{"formula": "SnGeSi2Se8", "sg": "Imm2, #44", "xc": "r2SCAN+D3(BJ)", "remark": "doubtful: it includes the strain energy of another functional's geometry", "energy of formation [eV/atom]": -0.08}
{"formula": "MoReP2Cl2", "sg": "Cm, #8", "xc": "PBE", "remark": "doubtful: it includes the strain energy of another functional's geometry", "energy of formation [eV/atom]": -0.12}
{"formula": "CsCl-type LiCl", "xc": "r2SCAN+D4", "energy of formation [eV/atom]": -1.81, "measured": "LiCl (Fm-3m): formation enthalpy = -408.27 kJ/mol (powder, 298.15 K, solution calorimetry)"}
{"formula": "Zr3Fe4Sb2", "sg": "P-62m, #189", "xc": "MACE-MPA-0 (machine-learned potential)", "energy of formation [eV/atom]": -0.34}
{"formula": "GaIn3N4", "sg": "P3m1", "xc": "vdW-DF-cx", "energy of formation [eV/atom]": -0.27}
{"formula": "Ni3AgBi", "sg": "P-6m2, #187", "xc": "PBE", "energy of formation [eV/atom]": 0.31}
{"formula": "In2Ga2S3Se", "sg": "P3m1, #156", "xc": "PET-MAD-S 1.6+D3(BJ) (machine-learned potential)", "energy of formation [eV/atom]": -0.74}
{"formula": "Hf2Zr2C3N", "sg": "R-3m, #166", "xc": "PBE", "energy of formation [eV/atom]": -1.21}
{"formula": "Ta5NbC6", "sg": "Pmmm, #47", "xc": "rev-vdW-DF2", "remark": "doubtful: it includes the strain energy of another functional's geometry", "energy of formation [eV/atom]": -0.69}
{"formula": "Sn3P4", "sg": "P63/m", "xc": "PBE", "energy of formation [eV/atom]": 0.26}
{"formula": "cubic antiperovskite Ca3GeO", "sg": "Pm-3m", "xc": "WC", "remark": "doubtful: it includes the strain energy of another functional's geometry", "energy of formation [eV/atom]": -1.63}
{"formula": "MgHg2S2Se", "sg": "P3m1", "xc": "LDA", "energy of formation [eV/atom]": -0.64}
{"formula": "B2NSb", "sg": "P3m1, #156", "xc": "LDA", "energy of formation [eV/atom]": 0.63}
{"formula": "Pb2Si2CGe3", "sg": "Cmm2, #35", "xc": "r2SCAN+rVV10", "remark": "doubtful: it includes the strain energy of another functional's geometry", "energy of formation [eV/atom]": 0.43}
{"formula": "HfSiO4", "sg": "P2, #3", "xc": "WC", "remark": "doubtful: it includes the strain energy of another functional's geometry", "energy of formation [eV/atom]": -3.03, "measured": "HfSiO4 (I41/amd): formation enthalpy = -2050 kJ/mol (powder, 298 K, drop solution calorimetry)"}
{"formula": "K2Sb2Co2O7", "sg": "C2/m", "xc": "PBE+U", "energy of formation [eV/atom]": -1.66}
{"formula": "Re6PbGeC2", "sg": "P4/mmm, #123", "xc": "PBE", "energy of formation [eV/atom]": 0.69}
{"formula": "Mo3ReS8", "sg": "Imm2, #44", "xc": "r2SCAN+D3(BJ)", "energy of formation [eV/atom]": -0.89}
{"formula": "Al4PSb3", "sg": "Cmmm, #65", "xc": "PBE", "remark": "doubtful: it includes the strain energy of another functional's geometry", "energy of formation [eV/atom]": 0.15}
{"formula": "LiScIr4O8", "sg": "F-43m, #216", "xc": "PBE", "energy of formation [eV/atom]": -1.04}
{"formula": "Sc4In3N7", "sg": "Cm, #8", "xc": "PET-OMat-S (machine-learned potential)", "energy of formation [eV/atom]": -0.97}
{"formula": "SnGe", "sg": "P63/mmc, #194", "xc": "WC", "energy of formation [eV/atom]": 0.14}
{"formula": "rhombohedral perovskite BiAlO3", "xc": "SevenNet-0 (machine-learned potential)", "energy of formation [eV/atom]": -2.12}
{"formula": "Au2MgInSn", "sg": "P-6m2, #187", "xc": "PBEsol", "energy of formation [eV/atom]": -0.35}
{"formula": "Ta3VS10", "sg": "Amm2, #38", "xc": "AM05", "energy of formation [eV/atom]": -0.47}
{"formula": "Na2MgVF7", "sg": "Imma, #74", "xc": "PBE+U", "energy of formation [eV/atom]": -3.36}
{"formula": "PbZnSe2", "sg": "P-6m2", "xc": "r2SCAN", "remark": "doubtful: it includes the strain energy of another functional's geometry", "energy of formation [eV/atom]": -0.52}
{"formula": "WTaCSi", "sg": "R3m, #160", "xc": "r2SCAN", "energy of formation [eV/atom]": -0.10}
{"formula": "SrBe3O4", "sg": "P-62c, #190", "xc": "MACE-MPA-0 (machine-learned potential)", "energy of formation [eV/atom]": -2.89}
{"formula": "MnAs2FeO6", "sg": "R3m, #160", "xc": "PW91", "remark": "doubtful: it includes the strain energy of another functional's geometry", "energy of formation [eV/atom]": -1.26}
{"formula": "SnGe2S3", "sg": "C2/m, #12", "xc": "MACE-MPA-0 (machine-learned potential)", "energy of formation [eV/atom]": -0.26}
{"formula": "TiSi3O8", "sg": "C2/m, #12", "xc": "SevenNet-l3i5 (machine-learned potential)", "energy of formation [eV/atom]": -2.66}